Simulation summary

crystal & space group & method & remark & result & measured \\
\hline
sillimanite (Al$_{2}$SiO$_{5}$) & - & hybrid DFT (HSE06) & - & computed least direct gap 7.23 eV & band gap 9.1 eV (single crystal, XPS valence edge plus core-level electron energy loss onset) \\
monoclinic CaHfSi$_{2}$O$_{7}$ & C2 & hybrid DFT (HSE06) & - & computed least direct gap 6.93 eV; computed band gap with spin-orbit coupling 6.93 eV; density 4.73 g/cm³; energy above competing phases -3 meV/atom & - \\
V2SiO5 & P-1 & DFT (r2SCAN) & - & computed least direct gap 0.76 eV & - \\
tetragonal GaSiO$_{3}$ & I4$_{1}$/a & hybrid DFT (HSE06) & - & computed least direct gap 4.39 eV & - \\
monoclinic Cu$_{2}$HgGeTeS$_{3}$ & Cm & hybrid DFT (HSE06) & - & computed least direct gap 0.85 eV & - \\
tetragonal CuIn$_{3}$P$_{2}$S$_{2}$ & P-4m2 & hybrid DFT (HSE06) & - & computed least direct gap 1.06 eV; computed band gap with spin-orbit coupling 1.06 eV & - \\
orthorhombic Ba$_{2}$MnO$_{4}$ & Pnma & DFT (r2SCAN) & - & computed least direct gap 0.81 eV & - \\
tetragonal K$_{2}$HgGeS$_{4}$ & I-42m & hybrid DFT (HSE06) & - & computed least direct gap 3.31 eV; computed band gap with spin-orbit coupling 3.25 eV & - \\
tetragonal Sr$_{3}$TiO$_{5}$ & I4/mcm & hybrid DFT (HSE06) & - & computed least direct gap 4.60 eV & - \\
cubic Tm$_{2}$Sn$_{2}$O$_{7}$ & Fd-3m & hybrid DFT (HSE06) & 4f levels left out & computed least direct gap 4.50 eV & - \\
M-type HoTaO$_{4}$ & - & hybrid DFT (HSE06) & 4f levels left out & computed least direct gap 5.91 eV & - \\
tetragonal BaY$_{2}$PdO$_{5}$ & P4/mbm & hybrid DFT (HSE06) & - & computed least direct gap 4.05 eV & - \\